Calculated properties

A free-standing 2D crystal of bismuth(III) telluride (Bi2Te3) was studied in PBEsol, where its ionization energy equals 5.4 eV.
In experiments on unstrained GaN (F-43m), the highest zone-centre phonon is 552 cm⁻¹. Within PBE, zinc-blende gallium(III) nitride (+1.5% uniaxial strain along [001]) (remark: without LO-TO splitting) is found to have a highest zone-center phonon of 512 cm⁻¹.
Measurements on ZrO2 (monoclinic, P21/c) find a smallest direct gap of 5.3 eV (electron energy loss spectroscopy). cubic zirconium dioxide was studied in PBEsol0, where its computed smallest direct gap equals 6.112 eV.
Within PBEsol, CsCl-type MoTa is found to have a density of states within about 0.2 eV of the Fermi level of 0.590 states/eV per atom.